DFT results

K2GeAs2 (space group Ibam, orthorhombic), Se(As) defect, 25% Se by PBEsol -> lattice constant a 7.000 Å, lattice constant b 13.24 Å, lattice constant c 6.521 Å, mean distance from the doped site to its 2 nearest neighbours 2.628 Å, change in volume per atom 0.149 %
ordered Ga0.5Al0.5P (space group P3m1, trigonal), Se(P) defect (site 3 of 6), 4.17% Se by PBEsol -> lattice constant a 3.863 Å, lattice constant c 18.98 Å, mean distance from the doped site to its 4 nearest neighbours 2.514 Å, change in volume per atom 0.800 %
HfZrVN3 (space group P3m1) by PBE (remark: doubtful) -> lattice constant a 3.163 Å, lattice constant c 7.553 Å
NiSi (space group Pmmn, orthorhombic) by PBEsol -> lattice constant a 2.965 Å, lattice constant b 3.263 Å, lattice constant c 4.677 Å; vs experiment: a = 3.021 Å (synchrotron powder XRD, on the paper's own axes)
TiIrO4 (space group Cmmm, orthorhombic), N(O) defect (next to 2 Ir and 1 Ti), 12.5% N by r2SCAN -> lattice constant a 6.457 Å, lattice constant b 6.541 Å, lattice constant c 3.039 Å, mean distance from the doped site to its 3 nearest neighbours 1.971 Å, change in volume per atom 0.915 %
AlP (space group I-4m2, tetragonal), under -0.8% of biaxial strain in the (001) plane by PBE -> lattice constant a 3.866 Å, lattice constant c 5.545 Å
ordered GeS0.5Se0.5 (space group Pmn2_1, orthorhombic), As(S) defect, 12.5% As by rev-vdW-DF2 -> lattice constant a 3.769 Å, lattice constant b 10.72 Å, lattice constant c 4.398 Å, mean distance from the doped site to its 3 nearest neighbours 2.571 Å, change in volume per atom -0.272 %
PtPdSe2S2 (space group P21/c) by LDA -> lattice constant a 7.742 Å, lattice constant b 5.497 Å, lattice constant c 5.629 Å
AuCu, slab cut parallel to the (110) plane, about 10 Å thick by PBE -> lattice constant a 3.740 Å, lattice constant b 4.006 Å, mean distance to the nearest neighbour 2.719 Å
In2CTe (space group R3m, rhombohedral), P(C) defect, 1 in 7 by PBE -> lattice constant a 4.078 Å, mean distance from the doped site to its 4 nearest neighbours 2.670 Å
In2GaN3 (space group P3m1, trigonal), Sn(In) defect (site 1 of 2), 1 in 8 by r2SCAN -> lattice constant a 3.429 Å, lattice constant c 8.440 Å, mean distance from the doped site to its 4 nearest neighbours 2.091 Å, change in volume per atom 0.643 %
Sc2InAl3N6 (space group P31m, trigonal) by PBEsol -> lattice constant a 5.689 Å, lattice constant c 5.346 Å, density 4.097 g/cm³, mean distance to the nearest neighbour 1.946 Å, shortest distance between two atoms 1.883 Å
AgTaS3 (space group Cmcm, orthorhombic) by PBE -> lattice constant a 3.393 Å, lattice constant b 14.32 Å, lattice constant c 7.778 Å; vs experiment: a = 3.376, b = 14.061, c = 7.749 Å (diffraction, on the paper's own axes)
MgZnSiO4 (space group Imma, orthorhombic) by PBEsol -> lattice constant a 5.704 Å, lattice constant b 5.786 Å, lattice constant c 8.113 Å
AlB2-type NbB2 (space group P6/mmm), Hf substituting for Nb, under +1.2% of biaxial strain in the (0001) plane, 1 in 8 by PBEsol -> lattice constant a 3.133 Å, lattice constant c 3.279 Å, mean distance from the doped site to its 12 nearest neighbours 2.449 Å, change in volume per atom 0.657 %
ordered In0.5GaAl0.5O3 (space group Cm, monoclinic) by PBEsol -> lattice constant a 12.32 Å, lattice constant b 3.073 Å, lattice constant c 5.984 Å
ScInAl2O6 (space group P-3m1, trigonal), Zn(Al) defect, 1 in 6 by PBEsol -> lattice constant a 3.266 Å, lattice constant c 11.71 Å, mean distance from the doped site to its 5 nearest neighbours 2.005 Å, change in volume per atom 1.679 %
ordered Si0.5Ge0.5 (space group P3m1, trigonal) by PBEsol -> lattice constant a 3.920 Å, lattice constant c 12.88 Å
TiSnSSe3 (space group Pm, monoclinic), As(Se) defect (site 1 of 3), 16.7% As by r2SCAN+D3(BJ) -> lattice constant a 6.608 Å, lattice constant b 3.688 Å, lattice constant c 6.588 Å, mean distance from the doped site to its 3 nearest neighbours 2.637 Å, change in volume per atom 6.475 %
Cu3Au-type Ni3Mn by PBEsol -> lattice constant a 3.504 Å, density 8.913 g/cm³, mean distance to the nearest neighbour 2.478 Å, shortest distance between two atoms 2.478 Å; vs experiment: a = 3.58 Å (cP4)
rutile MnF2, Ga(Mn) defect, 1 in 8 by r2SCAN -> lattice constant a 4.880 Å, lattice constant c 3.295 Å, mean distance from the doped site to its 6 nearest neighbours 2.137 Å, change in volume per atom 0.582 %
GeSc2Se2Te2 (space group Imm2, orthorhombic) by PBE -> lattice constant a 5.689 Å, lattice constant b 5.774 Å, lattice constant c 11.32 Å, density 5.142 g/cm³, mean distance to the nearest neighbour 2.725 Å, shortest distance between two atoms 2.651 Å
Al3V2As3 (space group R32), Mg substituting for Al, 16.7% Mg by PBEsol -> lattice constant a 6.872 Å, lattice constant c 9.022 Å, mean distance from the doped site to its 14 nearest neighbours 2.930 Å, change in volume per atom 1.645 %
ordered Sb2S1.5Se1.5 (space group Pmc2_1, orthorhombic), Te(Se) defect (5-fold site), 1 in 12 by PBE+D3(BJ) -> lattice constant a 3.927 Å, lattice constant b 11.17 Å, lattice constant c 11.33 Å, mean distance from the doped site to its 5 nearest neighbours 3.084 Å, change in volume per atom 0.822 %